Calculated properties

Crystal & Symmetry & System & Method & Remark & Volume in PBEsol [Å³ per atom] & Formation energy in PBEsol [eV per atom] & experiment \\
\hline
NdCuO2 & R-3m & compare: mixture & DFT-PBEsol & 4f levels left out & 16.93 & -2.236 & volume 16.99 Å³/atom (diffraction) \\